Calculated properties

Y2Sc2Se3S in Pm ((001) in-plane biaxial strain of -3%, no out-of-plane cell relaxation) was studied in PBEsol (remark: without LO-TO splitting), where its top optical phonon equals 362 cm⁻¹.

NiBi2 in C2/m (at 1 GPa) was studied in r2SCAN, where its lowest optical phonon at the zone centre (negative if imaginary) equals 53.85 cm⁻¹.

TaTiFe4 in F-43m (cell parameters taken from HfTiFe4) was studied in AM05+SOC (remark: doubtful), where its net moment equals 1.05 μB per atom.

Within HSE12+SOC, NbW3Al4 in Pm is found to have a calculated band gap of 0.00 eV.

Within LDA, Bi3SbO2Te4 in Cm is found to have a hole mass (harmonic mean over directions) of 0.500 m_e.

Within r2SCAN, Cu2AlGaSe2Te2 in C2 is found to have a volume of 24.5 Å³ per atom.

Within LDA, PbSi4GeC4 in Cm (remark: doubtful: it includes the strain energy of another functional's geometry) is found to have an energy of formation of 0.33 eV per atom.

TiPtRu2 in P4/mmm was studied in PET-OMat-S (machine-learned potential), where its bulk modulus equals 238 GPa.

ordered Cd0.2Zn0.8Se in R3m (cell parameters taken from CdZn4S5) was studied in TPSS, where its calculated band gap equals 1.46 eV. In experiments on Cd0.2Zn0.8Se (alloy, zincblende, F-43m), the band gap is 2.37 eV (film, 300 K, spectroscopic ellipsometry).

TaVN2 in Pmma was studied in MACE-MPA-0 (machine-learned potential) (remark: without LO-TO splitting), where its top optical phonon equals 488 cm⁻¹.

Sc2HfS4 in Cmmm was studied in r2SCAN, where its volume equals 19.7 Å³ per atom.

Cs3RbAs4H4 in P1 was studied in GLLB-SC, where its calculated band gap equals 1.80 eV.

AgNi2AlO4 in I-42m (cell parameters taken from AgZn2AlO4) was studied in r2SCAN, where its mean distance to the nearest neighbour equals 1.901 Å and its mean distance from the Ni site to its 4 nearest neighbours equals 1.976 Å.

Within r2SCAN, RbK2LaBr6 in R3 ((0001) plane strained biaxially by +1%) is found to have an energy relative to the unstrained cell of 0.482 meV/atom and a mean in-plane stress, positive in tension of 0.187 GPa.

HfTi2Zn3 in P-3m1 was studied in MS-B86bl, where its density of states within about 0.2 eV of the Fermi level equals 0.384 states/eV per atom.

ScNiF6 in R-3 (at 6 GPa) was studied in r²SCAN+rVV10, where its largest spin moment on one atom equals 2.245 μB.

Within LDA, ordered Si0.125Ge0.875 in P-4m2 (at 4 GPa) (remark: without LO-TO splitting) is found to have a top optical phonon of 415 cm⁻¹.

wurtzite CdSe was studied in r2SCAN, where its mean lattice thermal conductivity at 300 K equals 8.212 W/(m K), its lattice thermal conductivity across the c axis at 300 K equals 8.089 W/(m K), its lattice thermal conductivity along the c axis at 300 K equals 8.459 W/(m K) and its mean lattice thermal conductivity at 300 K with a single isotope of each element equals 8.429 W/(m K). Measurements on it find a thermal conductivity of 6.2 W/(m K) (wurtzite, single crystal), a thermal conductivity of 6.2 W/(m K) (hexagonal, point group 6mm, single crystal, in the basal plane, 293 K) and a thermal conductivity of 6.9 W/(m K) (hexagonal, single crystal, along c).

MgAuZn2 in P4/mmm was studied in r2SCAN, where its energy of formation equals -0.25 eV per atom.

Within PBEsol, YRhC2 in Amm2 (+2% axial strain along [010] at fixed cross-section) (remark: without LO-TO splitting) is found to have a top optical phonon of 1382 cm⁻¹.

ordered InP0.5As0.5 in R3m ((0001) plane strained biaxially by +3%) was studied in PET-OMat-S (machine-learned potential), where its volume equals 29.3 Å³ per atom.

Within LDA, Hf2NbAlC4 in Pmmm (cell parameters taken from Hf2ZrAlC4) is found to have a density of states within about 0.2 eV of the Fermi level of 0.143 states/eV per atom.

Within rigid-ion Morse (force field), BaAl2Si2O8 in P-3 is found to have a volume of 14.3 Å³ per atom. As measured, BaAl2Si2O8 (P21/c) has a volume of 14.31 Å³/atom (diffraction).

CdZn4Se4Te in Imm2 (at 1 GPa) was studied in Stillinger-Weber (force field), where its lowest optical phonon at the zone centre (negative if imaginary) equals 49.24 cm⁻¹.